Calculated properties

Zr3O (space group P6322); MACE-MPA-0 (machine-learned potential); volume per atom 18 A^3/atom [observed: Zr3O (R-3c): volume 17.83 Å³/atom (diffraction)]
Zn2MgCdO4 (space group Amm2, #38); MACE-MPA-0+D3(BJ) (machine-learned potential); volume per atom 14 A^3/atom
MgCd2Hg3O6 (space group Cm); SevenNet-l3i5 (machine-learned potential); volume per atom 17 A^3/atom
WMoS4 (space group C2/m, #12); SevenNet-0+D3(BJ) (machine-learned potential); volume per atom 17 A^3/atom
CdAs (space group Pbca, #61); PBE; volume per atom 25 A^3/atom
Mn2SiGe (space group P2_1, #4); PBE; volume per atom 12 A^3/atom
SnZnMgO4 (space group Imma, #74); r2SCAN+D3(BJ)-ATM; volume per atom 11 A^3/atom
rhombohedral perovskite CsGeCl3; PBE; volume per atom 34 A^3/atom
Cd2SeTe (space group P3m1, #156); LDA; volume per atom 30 A^3/atom
Cs12O2Br5Cl3 (space group R32); r2SCAN; volume per atom 42 A^3/atom
SrLaSi4 (space group P2/c); LDA; volume per atom 21 A^3/atom
Zn2BeS3 (space group P3m1, #156); PBEsol; volume per atom 18 A^3/atom
InAl3N4 (space group Cmmm, #65); PBE; volume per atom 10 A^3/atom
Si7Ge (space group P-43m, #215); AM05; volume per atom 20 A^3/atom
HgCd5S6 (space group Pm, #6); rev-vdW-DF2; volume per atom 26 A^3/atom
Si3GeSn2 (space group Imm2, #44); PBEsol; volume per atom 25 A^3/atom
TaZr2Si9C12 (space group P31m, #157); GFN1-xTB (tight binding); volume per atom 12 A^3/atom
wurtzite CdS; PBE; volume per atom 26 A^3/atom [observed: volume 25.12 Å³/atom (diffraction)]
CdZn4S3Te2 (space group R3m); Stillinger-Weber (force field); volume per atom 24 A^3/atom
Zn4Cd3MgSe8 (space group P3m1, #156); PBE; volume per atom 26 A^3/atom
MoWTa (space group Fmm2, #42); PET-OMat-S (machine-learned potential); volume per atom 17 A^3/atom
VAgK2S4 (space group Fddd, #70); r2SCAN; volume per atom 26 A^3/atom [observed: volume 26.18 Å³/atom (diffraction)]
ZnMgTe2 (space group Cm, #8); PBE; volume per atom 32 A^3/atom
wulfenite (PbMoO4) (space group I41/a); PBEsol; volume per atom 14 A^3/atom [observed: volume 14.88 Å³/atom (diffraction)]
BiSrO2Cl (space group Cmcm, #63); PBEsol; volume per atom 20 A^3/atom
CdMnPI (space group P3m1, #156); PBE; volume per atom 24 A^3/atom
In2B (space group Pnnm, #58); PET-OMat-S (machine-learned potential); volume per atom 20 A^3/atom
W2Ta2O11 (space group R-3m, #166); MACE-MPA-0+D3(BJ) (machine-learned potential); volume per atom 16 A^3/atom
Ta3Hf2C5 (space group Immm, #71); PET-OMat-S (machine-learned potential); volume per atom 12 A^3/atom
SnGeSe2S2 (space group C2, #5); PBEsol; volume per atom 27 A^3/atom
In2B3AlAs6 (space group Cm, #8); LDA; volume per atom 19 A^3/atom
VNbC (space group P2_1/m, #11); PBEsol; volume per atom 12 A^3/atom